DFT results

formula	space group	system	functional	remark	result	measured
Fe13Ni3	P4/mmm	-	DFT-PBEsol	-	mean density of states in a window of roughly ±0.4 eV centred on E_F 1.065 states/eV per atom; spin polarization around the Fermi energy -27.98 %; largest single-site spin moment (m_max) 2.514 Bohr magnetons	-
Cu2ScAlO4	C2/m	uniaxial strain ∥ [010]: -1%	DFT (r2SCAN)	-	V/N 11.3 Å^3/atom	-
CGeSi4	Imm2	+3% axial strain along [100] at fixed cross-section	DFT-PBEsol	-	mean nearest-neighbor separation 2.189 Å; minimum first-shell coordination distance d_min of Ge 2.342 Å; longest Ge bond length in the first coordination shell 2.345 Å	-
Fe2Pt3Ni3	P4mm	-0.75% biaxial strain in the (001) plane	MACE-MPA-0 (machine-learned potential)	-	E_strain 1.353 meV per atom; average in-plane normal stress (+ tensile, − compressive) -2.213 GPa	-
MgZnO2	R3m	-	PET-MAD-S 1.6+D3(BJ) (machine-learned potential)	-	V/N 11.7 Å^3/atom	-
Ba2SrO3	P-3m1	P = 2 GPa	DFT-PBEsol	-	V/N 19.1 Å^3/atom	-
L12 AuAg3	-	lattice parameters set to MgAg3 values	DFT-PBE	-	lowest zone-center optical phonon frequency (negative if imaginary) 89.69 cm^-1	-
ZrTiO4 (zirconium titanate)	I-4m2	-	hybrid DFT (HSE06)	-	computed VBM–CBM gap 3.67 eV	ZrTiO4 (alloy, Pbcn): band gap = 3.65 eV (diffuse reflectance at room temperature)
MgZn	Pm-3m	P = 5 GPa	r2SCAN+D3(BJ)	-	computed VBM–CBM gap 0.00 eV	MgZn (oP4 (AuCd type), Pmma) at ambient pressure: band gap = 0 eV (a metal, no gap)
GaBAl4N6	Cm	-	PET-MAD-S 1.6 (machine-learned potential)	without LO-TO splitting	highest-frequency Γ mode without LO–TO splitting 903 cm^-1	-
GaAlSb2	R3m	-	DFT-PBE	-	unit-cell parameter a 4.399 Å; unit-cell parameter c 21.54 Å; ρ 4.695 g/cm³; mean nearest-neighbor separation 2.692 Å	-
Ru4Ge3Si	R3	-	SCAN	-	formation energy -0.45 eV per atom	-
Pb2ZrSnO6	P4mm	-	hybrid DFT (HSE06)	-	computed lowest direct band-gap energy E_dir 3.771 eV	-
WTiCV	R3m	-	DFT-PBE	-	ρ 9.277 g/cm³; mean nearest-neighbor separation 2.287 Å; unit-cell parameter a 2.951 Å; unit-cell parameter c 20.98 Å; average V-site bond length (12 nearest neighbors) 2.886 Å	-
Nb2Ti6Si7Ge	Pmmm	-	DFT (r2SCAN)	-	V/N 15.0 Å^3/atom	-
Ni3Cu3Sn2	Amm2	-1.2% (100) biaxial strain	MACE-MPA-0 (machine-learned potential)	-	E_strain 2.694 meV per atom; average in-plane normal stress (+ tensile, − compressive) -2.714 GPa	-
InGa2P2Sb	Imm2	-	DFT-PBE	-	compression modulus 56 GPa	-
TaCrC2	P-6m2	-	RPBE+SOC	-	mean density of states in a window of roughly ±0.2 eV centred on E_F 0.663 states/eV per atom; average v_F 3.504 10⁵ m/s	-
diamond cubic Si	Fd-3m	-	optB86b-vdW	-	polycrystalline Poisson's ratio ν (Hill average) 0.223; empirical Vickers hardness estimate 9.361 GPa; longitudinal sound velocity v_l (polycrystalline) 8.695 km s⁻¹; polycrystalline shear wave velocity 5.194 km s⁻¹; Debye temperature from elastic constants 627.4 K	Poisson's ratio = 0.28 (cubic), Vickers hardness = 11.7 GPa (175 g load), longitudinal speed of sound = 8.43 km/s, transverse speed of sound = 5.4 km/s, Debye temperature = 640 K (diamond, 300 K)
W2Mo2S7Se	P3m1	-1% (0001) biaxial strain	vdW-DF-cx	-	computed lowest direct band-gap energy E_dir 1.721 eV	-
CaF2 (calcium difluoride)	P42/mnm	+2.4% (001) biaxial strain	DFT (r2SCAN)	-	E_strain 4.790 meV per atom; average in-plane normal stress (+ tensile, − compressive) 2.390 GPa	-
Zn7S4Se3	R3m	+1.5% biaxial strain in the (0001) plane, other dimensions held	PET-OMat-S (machine-learned potential)	-	E_strain 4.470 meV per atom; average in-plane normal stress (+ tensile, − compressive) 2.133 GPa	-
WMoO6	-	sheet	DFT (r2SCAN)	doubtful	electron affinity 8.74 eV	-
Co3Al	P-6m2	-	DFT-PBEsol	-	mean density of states in a window of roughly ±0.2 eV centred on E_F 0.760 states/eV per atom; average v_F 3.087 10⁵ m/s; spin polarization around the Fermi energy -29.63 %; largest single-site spin moment (m_max) 1.606 Bohr magnetons; intraband plasma frequency ω_p (isotropic average) 4.989 eV; bare in-plane plasma frequency ω_p,ab 5.249 eV	-